Computed values

Task: estimate the PET-OMat-S (machine-learned potential) result for purple plague (AuAl2) (+0.8% uniaxial strain along [001]).
Answer: E(ε) − E(0) -0.042 meV atom⁻¹ and applied uniaxial stress (σ > 0 for tension) -0.115 GPa

Task: estimate the LDA result for AlBNSb [P-6m2].
Answer: incompressibility 72 GPa

Q: What does TPSS give for Fe3NiB2 [Fmm2]?
A: The net spin moment is 1.10 μB/atom.

Task: estimate the HSE06 result for LaScTaNbO8 [P2] (on the lattice of LaLuTaNbO8).
Answer: computed energy band gap 4.96 eV

Task: estimate the PET-MAD-S 1.6 (machine-learned potential) result for ScInN2 [P-3m1] (+1.2% uniaxial strain along [0001]).
Answer: volume per atom 12.0 Å³/atom

Task: estimate the PBE result for AuCuO [Cmme, #67] (remark: doubtful).
Answer: enthalpy of formation -0.13 eV per atom

Q: What does PBE give for HfSe4Sn [Pmn2_1, #31] (at 20 GPa)?
A: The electronic density of states near the Fermi level (within about 0.4 eV) is 0.206 states/eV per atom.

Q: What does PBE0@PBE give for K2NiF4-type barium orthostannate?
A: The computed lowest direct band-gap energy E_dir is 5.102 eV.

Q: What does PBE give for Sr3Co6Ge4P2 [Immm]?
A: The largest local spin magnetic moment μ_spin is 0.260 μB.

Task: estimate the optB88-vdW result for Cl6NaRb2Sb [Fm-3m, #225] (on the lattice of Rb2CuSbCl6).
Answer: directional harmonic mean hole mass ⟨1/m_h*⟩⁻¹ 1.948 m_e

Q: What does MACE-MPA-0 (machine-learned potential) give for MgS3Zn2 [P3m1, #156]?
A: The polycrystalline shear modulus in the Voigt-Reuss-Hill approximation is 25.55 GPa, the isotropic Young's modulus in the Voigt–Reuss–Hill (VRH) scheme is 67.74 GPa, the C11 is 107.5 GPa, the C12 is 46.96 GPa, the C13 is 38.90 GPa and the C33 is 119.0 GPa.

Q: What does r2SCAN give for CrK2O6Pd3 [R-3m, #166]?
A: The largest local spin magnetic moment μ_spin is 2.770 μB.

Q: What does LDA give for zinc-blende SiGe [F-43m]?
A: The enthalpy of formation is 0.02 eV per atom.

Task: estimate the PBEsol result for RhRu2 [Cmcm, #63].
Answer: volume per atom 13.4 Å³/atom

Q: What does Tersoff (force field) give for 2H-gallium arsenide?
A: The incompressibility is 74 GPa.
Experiment gives GaAs (phase not stated) a bulk modulus of 75.5 GPa (298 K, cubic, from single-crystal elastic constants).

Q: What does r2SCAN give for lithium aluminide [Fd-3m, #227] (on the lattice of LiIn)?
A: The electronic density of states near the Fermi level (within about 0.2 eV) is 0.178 states/eV per atom and the average v_F is 5.669 10⁵ m/s.

Q: What does LDA give for GeSiTiZr [Pm, #6]?
A: The a is 5.151 Å, the lattice constant b is 3.708 Å, the lattice constant c is 6.749 Å, the D_calc is 6.179 g/cm^3, the mean distance to the closest neighbouring atom is 2.553 Å and the angle between the a and c axes of the conventional cell is 90.94 deg.

Task: estimate the PBEsol result for ordered CdS0.5Se0.5 [P3m1, #156] (+1% uniaxial strain along [0001]).
Answer: computed lowest direct band-gap energy E_dir 0.628 eV

Q: What does r2SCAN give for AlAs3GaIn [Cm, #8]?
A: The incompressibility is 68 GPa.

Q: What does PBE+D3(BJ) give for AgBiCl4 [C2/m, #12]?
A: The D_calc is 4.615 g/cm^3, the mean distance to the closest neighbouring atom is 2.724 Å, the a is 11.77 Å, the lattice constant b is 4.036 Å, the lattice constant c is 7.041 Å and the angle between the a and c axes of the conventional cell is 99.40 deg.

Task: estimate the PET-OMAD-S (machine-learned potential) result for BrCl2K3 [I4/mmm, #139] (+3% uniaxial strain along [110]).
Answer: lowest optical phonon frequency at Γ (imaginary shown as negative) 39.35 cm-1

Task: estimate the PBE+U result for Eu2In16Pt7 [Cmmm, #65].
Answer: enthalpy of formation -0.49 eV per atom

Q: What does rev-vdW-DF2 give for SSe3TiW [P3m1, #156]?
A: The volume per atom is 20.5 Å³/atom.

Q: What does PBE+D3(BJ) give for trigonal tellurium [P3_121, #152]?
A: The volume per atom is 32.0 Å³/atom.
As measured, it has a volume of 34.00 Å³/atom (diffraction).

Task: estimate the LAK result for Ni2CuIn [Amm2].
Answer: electronic density of states near the Fermi level (within about 0.2 eV) 0.437 states/eV per atom

Task: estimate the GFN1-xTB (tight binding) result for SnGe7 [Cm] (+1% biaxial strain in the (001) plane).
Answer: volume per atom 25.4 Å³/atom

Task: estimate the PBE result for HfNbO4 [P-4m2, #115] (at 3 GPa).
Answer: electronic density of states near the Fermi level (within about 0.2 eV) 0.663 states/eV per atom

Task: estimate the MACE-MPA-0 (machine-learned potential) result for Cu4KSe3 [P4/mmm, #123] (+1.2% uniaxial strain along [100]).
Answer: E(ε) − E(0) 0.404 meV atom⁻¹ and applied uniaxial stress (σ > 0 for tension) 0.521 GPa

Task: estimate the MACE-MPA-0 (machine-learned potential) result for MnFeNi6 [P4/mmm] (+2% biaxial strain in the (001) plane).
Answer: volume per atom 11.5 Å³/atom

Task: estimate the PBEsol result for GST124 [R-3m, #166] (remark: doubtful).
Answer: electronic density of states near the Fermi level (within about 0.2 eV) 0.321 states/eV per atom

Q: What does PBE give for nickel monosilicide [F-43m, #216] (at 12 GPa)?
A: The computed energy band gap is 0.00 eV.
Experimentally, NiSi (Pnma) at ambient pressure has a band gap of 0 eV (metallic, no gap).

Task: estimate the PBE result for lutetium nickel borocarbide [I4/mmm, #139].
Answer: a 3.477 Å, lattice constant c 10.54 Å, D_calc 8.498 g/cm^3, mean distance to the closest neighbouring atom 1.849 Å, shortest C nearest-neighbour distance 1.493 Å and maximum distance from C to its first-shell neighbors 1.493 Å
In experiments on it, a = 3.464, c = 10.631 Å (diffraction).